Calculated properties

Formula, Space group, System, Theory, Remark, Result, experiment
Zr3Pt4As4, I-42m, -, HISS, -, volume 20.4 Å³ per atom, -
potassium niobate, Pm-3m, [001] axis strained uniaxially by +1%, HISS, -, onset of strong absorption (10 per μm) 4.400 eV; reflectance at 589 nm 14.69 %; refractive index at 589 nm 2.243; extinction coefficient at 589 nm 0.000; refractive index at 193 nm 2.344; extinction coefficient at 193 nm 1.339, "unstrained KNbO3 (Amm2): refractive index 2.2 (single crystal, at 633 nm)"
AgCNSe, Pnnm, +1.2% biaxial strain in the (010) plane, r2SCAN meta-GGA, -, lattice constant a 7.356 Å; lattice constant b 11.25 Å; lattice constant c 4.385 Å; density 3.897 g/cm³; mean distance to the nearest neighbour 1.586 Å; shortest distance from N to its first shell of neighbours 1.169 Å, -
Co2NiSi2, R3m, -, r2SCAN meta-GGA, -, energy of formation -0.32 eV per atom, -
C14H12N2Se4, P-1, under an applied pressure of 2 GPa, TASK, -, mean electron mass 1.06 electron masses, -
Hf2MoCo6Al3, P4/mmm, +1.2% (001) biaxial strain, PBEsol+DMFT, -, largest lasting moment of a d shell in the paramagnet 0.700 μB; largest instantaneous moment of a d shell 1.810 μB; mass enhancement of the quasiparticles 1.773, -
ordered In0.75Ga0.25As, I4/mmm, +1.6% (001) biaxial strain, r2SCAN meta-GGA, -, "density of states within about 0.2 eV of the Fermi level 0.555 states/eV per atom; energy relative to the unstrained cell 5.703 meV/atom; mean in-plane stress, positive in tension 2.472 GPa", -
ordered MoReS1.5Te2.5, P3m1, -, rVV10, -, volume 23.2 Å³ per atom, -
chromium monocarbide, I41/amd, -, DFT (PBEsol), doubtful: the cell's symmetry or starting geometry may have kept it from a lower structure, spin polarisation near the Fermi level 30.24 %; largest spin moment on one atom 0.542 μB, -
silver sulfite, P21/c, -, r2SCAN meta-GGA, -, lattice constant a 4.589 Å; lattice constant b 7.991 Å; lattice constant c 10.28 Å; density 5.619 g/cm³; mean distance to the nearest neighbour 1.792 Å; β of the conventional cell 111.9 °, "a = 4.651, b = 7.891, c = 11.173 Å (diffraction, on the paper's own axes), density 5.4 g/cm³"
γ-tellurium dioxide, -, [001] axis strained uniaxially by +1%, HSE06 hybrid DFT, -, computed band gap 4.26 eV, "TeO2 (P41212): optical gap 3.69 eV (from a Tauc plot for an indirect gap, at room temperature, by diffuse reflectance, on a powder)"
MgLa2HfO6, R-3, -, MACE-MPA-0 (machine-learned potential), without LO-TO splitting, top optical phonon 685 cm⁻¹, -
C30H12O4, P-1, under an applied pressure of 6 GPa, r2SCAN+D3(BJ), -, mean electron mass 1.89 electron masses, -
neptunium tribromide, P63/m, +2.4% (0001) biaxial strain, HSE06 hybrid DFT, -, volume 31.2 Å³ per atom, unstrained NpBr3 (P63/m): volume 29.73 Å³/atom (diffraction)
ScCu2Zn, P4/mmm, "67% unlike-species pairs, P4/mmm ordering", RPA@r2SCAN, -, energy relative to the Fm-3m order 139.9 meV/atom, -
LaFCl2, P63/mmc, -1.6% (0001) biaxial strain, SevenNet-l3i5+D3(BJ) (machine-learned potential), -, volume 23.2 Å³ per atom, -
KZn4As3, P4/mmm, -, DFT (PBEsol), -, volume 21.1 Å³ per atom, -
Rb2AgAuH6, I4/mmm, -, r2SCAN meta-GGA, -, computed band gap 2.17 eV, -
ST12 silicon, -, -, r2SCAN meta-GGA, -, computed smallest direct gap 1.647 eV, "Si (Fd-3m): smallest direct gap 3.38 eV (298 K, approximate, transition at zone centre, electromodulation reflectance)"
germania, P21/c, at the lattice parameters of TiO2, HSE06 hybrid DFT, -, computed band gap 3.06 eV, "unstrained GeO2 (rutile, P42/mnm): band gap 4.68 eV"
Sn3WTe2S2Se4, Pm, on the lattice of Mo3WTe2S2Se4, HSE06 hybrid DFT, -, computed band gap 0.00 eV, -
ordered SrTa0.5Nb0.5NO2, P4cc, -, mTASK, -, mean electron mass 0.59 electron masses, -
Ba2CdS3, P-3m1, -, DFT (PBEsol), without LO-TO splitting, top optical phonon 245 cm⁻¹, -
Ca2MnO3, Immm, -, r2SCAN meta-GGA, doubtful, hole mass (harmonic mean over directions) 5.943 m_e, -
Fe3Al2Ge, P-3m1, -, DFT-LDA, -, transverse speed of sound in a polycrystal 4.115 km/s; elastic Debye temperature 611.4 K, -
ZnGaF5, Immm, [100] axis strained uniaxially by +3%, r2SCAN meta-GGA, -, mean electron mass 0.45 electron masses, -
HfTeSe4, C2/m, -, HSE06+D3(BJ), doubtful, mean electron mass 0.14 electron masses, -
BaSrTiRuO6, F-43m, [111] axis strained uniaxially by +4.5%, PBEsol+DMFT, -, largest lasting moment of a d shell in the paramagnet 1.588 μB; largest instantaneous moment of a d shell 2.011 μB, -
Pt4Cu3Ag2, Imm2, -, r2SCAN meta-GGA, doubtful: it includes the strain energy of another functional's geometry, energy of formation -0.02 eV per atom, -
Pu2Pd2In, P4/mbm, -, r2SCAN meta-GGA, not the ground state, net moment 2.16 μB per atom, -
La2Cr2CSi2, I4/mmm, under an applied pressure of 6 GPa, r2SCAN meta-GGA, -, volume 17.1 Å³ per atom, -
C4H4N2O3, P-1, under an applied pressure of 6 GPa, CHGNet 0.3.0+D3(BJ) (machine-learned potential), -, volume 7.3 Å³ per atom, "C4H4N2O3 (P-1) at ambient pressure: volume 9.08 Å³/atom (150 K, diffraction)"